Calculated properties

With revPBE, we obtain for WCrO6 (space group P4/mmm) a bulk modulus of 211 GPa. With PBE+D3(BJ), we obtain for CuAu-ordered InGaSb2 (space group P-4m2) (-1% biaxial strain in the (001) plane) an energy relative to the unstrained cell of 1.380 meV/atom and a mean in-plane stress, positive in tension of -0.682 GPa. With PBE+D3(BJ), we obtain for Ga8Se5S3 (space group P3m1) a volume of 23.4 Å³/atom. With PBE, we obtain for CoLi2Cl4 (space group Cmmm) ([100] axis strained uniaxially by +1.6%) a volume of 19.8 Å³/atom. With CHGNet 0.3.0 (machine-learned potential), we obtain for RbGeI3 (space group Pm-3m) (at 1.5 GPa) a volume of 40.1 Å³/atom. In experiments on RbGeI3 (Pm-3m) at ambient pressure, the volume is 43.07 Å³/atom (diffraction). With PBE, we obtain for AlGa5As6 (space group R3) an energy of formation of -0.36 eV/atom. Calculations on CuNiCo2 (space group Cm) with PET-OMat-S (machine-learned potential) yield a volume of 11.1 Å³/atom. With HSE06@PBE, we obtain for In4SeS3 (space group P1) (+0.75% biaxial strain in the (001) plane) a calculated smallest direct gap of 2.173 eV.